Simulation summary

compound  space group  case  theory  remark  result  experimental value
GeC  -  sheet  PBEsol  -  VBM depth below vacuum 4.9 eV  -
Si$_3$H  -  sheet  PBE+D3  -  electron affinity (EA) 3.8 eV  -
cubic Mg$_2$Sn  -  (111) slab, 7.9 Å thick layer  r2SCAN+rVV10  -  VBM depth below vacuum 3.6 eV  -
AlB$_3$N$_2$P$_2$  Cm, #8  sheet, number of layers: 1  PBE+D3(BJ)  -  average nearest-neighbour interatomic distance 1.615 Å; separation of the outermost nuclei along the surface normal 3.396 Å; lattice constant a 3.050 Å; b lattice parameter 5.226 Å  -
rutile (TiO$_2$)  -  (101) slab, 9.9 Å thick layer  SevenNet-l3i5 (machine-learned potential)  -  surface energy γ 0.9 J/m2  TiO2 (rutile, P42/mnm): mean surface energy 2.2 J/m² (surface enthalpy)
tiemannite (HgSe)  -  (110) slab, 8.7 Å thick layer  LDA  doubtful: it includes the strain energy of another functional's geometry  surface energy γ 0.3 J/m2  -
MnTe  Cmcm, #63  I on the Te site, 1-in-16 replacement  r²SCAN  -  electronic density of states near the Fermi level (within about 0.4 eV) 0.263 states/eV per atom; total magnetization of the cell 0.000 μB; maximum local spin moment 4.162 μB  -
Pb6S5Se  C2/m  -  r²SCAN  -  computed minimum vertical band gap 0.547 eV  -
ordered Zr$_{0.5}$Hf$_{0.5}$N  P4/mmm, #123  -  WC  -  electronic density of states near the Fermi level (within about 0.4 eV) 0.302 states/eV per atom  -
CsTlP$_2$S$_6$  Imm2, #44  (100) slab, 7.1 Å thick layer  PBEsol  -  average nearest-neighbour interatomic distance 2.281 Å; film thickness measured between the outermost atomic centers 6.492 Å; minimum atomic pair distance r$_{min}$ 1.965 Å  -
WMo3N4  P-3m1  Ta substituting for W, 1 in 4  PBE  -  electronic density of states near the Fermi level (within about 0.4 eV) 0.373 states/eV per atom  -
TiSnS$_3$Se  P3m1, #156  As on the Se site, 1-in-4 replacement  LDA  doubtful  total magnetization of the cell 0.000 μB; maximum local spin moment 0.000 μB  -
Pb2SSe  Pmm2  neutral Se-on-S antisite, 32-atom cell  HSE06@PBE  -  computed largest gap near E$_F$ 0.520 eV; computed E$_{gap}$ (HOMO-LUMO) 0.520 eV  undoped PbS0.5Se0.5 (alloy, Fm-3m): band gap 0.33 eV (300 K)
ordered In$_{0.8}$Al$_{0.2}$P  Cm, #8  Ti on the In site (site 4 of 4), 1-in-12 replacement  PBE  doubtful  computed largest gap near E$_F$ 0.721 eV  In0.8Al0.2P (P63mc): band gap 1.8 eV (nanostructure, 300 K, broad cathodoluminescence peak assigned to the shell)
Y$_2$O$_2$Te  I4/mmm, #139  -  PBEsol  -  lattice constant a 3.889 Å; c 12.30 Å; density ρ 6.022 g/cm^3; average nearest-neighbour interatomic distance 2.459 Å; mean interatomic distance between tellurium and its 22 nearest neighbouring atoms 3.644 Å  -
WMoSe4  P-6m2  neutral Mo-on-Se antisite (next to 3 W), 24-atom cell, from the pure elements  rev-vdW-DF2  -  formation enthalpy 4.9 eV  -
ordered TiCoSb$_{0.75}$As$_{0.25}$  P$\bar{4}$3m, #215  -  MACE-MPA-0+D3(BJ) (machine-learned potential)  -  bulk modulus 192 GPa  -
TiCrC$_2$  R$\bar{3}$m, #166  (11$\bar{2}$0) slab, 8.8 Å thick layer  r²SCAN  -  work function 4.4 eV  -
ordered Sc$_{0.25}$Ga$_{0.5}$Al$_{0.25}$N  P3m1, #156  Hf on the Sc site, 1-in-4 replacement  SCAN  -  computed largest gap near E$_F$ 2.594 eV; computed E$_{gap}$ (HOMO-LUMO) 0.000 eV  -
TiSi  Fm-3m  (110) surface, 10.7 Å film  rev-vdW-DF2  -  computed band gap 0.0 eV  bulk TiSi (Pnma): band gap 0 eV (metallic, no gap)
LiAg$_3$I$_4$  P$\bar{4}$3m, #215  -  PBEsol  -  lattice constant a 6.441 Å; density ρ 5.208 g/cm^3; average nearest-neighbour interatomic distance 2.773 Å; mean interatomic distance between lithium and its 4 nearest neighbouring atoms 2.756 Å  -
TiC  -  (001) film, ~9 Å thick  WC  -  work function 4.4 eV  -
Cd$_2$SbPS$_6$  -  neutral missing Cd atom in a sheet, supercell of 30 atoms  PBE  doubtful  work function 6.4 eV  -
tetrataenite (NiFe)  -  (101) slab, 4.1 Å thick layer  CHGNet 0.3.0 (machine-learned potential)  -  surface energy γ 1.3 J/m2  -